Simulation summary

DFT-r2SCAN gives Zr4NbN4 (I4/m) a volume of 13.0 Å3/atom. DFT-r2SCAN predicts that TlSc4S3 (P63/mmc, #194) has a volume of 19.4 Å3/atom. r2SCAN+rVV10 predicts that La4O (Pm-3m) has a volume of 27.6 Å3/atom. r2SCAN+rVV10 gives AgMgGaTe3 (Cc, #9) a volume of 31.3 Å3/atom. DFT-r2SCAN predicts that InGeO2 (R3m, #160) has a volume of 15.5 Å3/atom. DFT-r2SCAN gives Ca9Sn3O2 (P-3m1, #164) a volume of 24.9 Å3/atom. DFT-r2SCAN gives Nb5Ge3C (P63/mcm, #193) a volume of 15.3 Å3/atom. DFT-HSE06 gives huntite-type YGa3(BO3)4 a volume of 9.6 Å3/atom. DFT-r2SCAN gives η-AuSn4 (Ccce, #68) a volume of 25.5 Å3/atom. Experiment gives AuSn4 (Aea2) a volume of 24.84 Å³/atom (diffraction). r2SCANh predicts that BaTa2O6 (Pbam, #55) has a volume of 13.8 Å3/atom. DFT-HSE06 gives CaHf(BO3)2 (R-3, #148) a volume of 11.3 Å3/atom. r2SCANh predicts that Y2HgO4 (Fd-3m) has a volume of 15.7 Å3/atom.